Crystal, Symmetry, Method, Volume [Å³ per atom], expt.
TiMn2, R-3m, DFT-r2SCAN, 13.8, TiMn2 (P63/mmc): volume = 13.38 Å³/atom (diffraction)
Sr3Fe3N5, "P-1, triclinic", DFT-r2SCAN, 14.8, -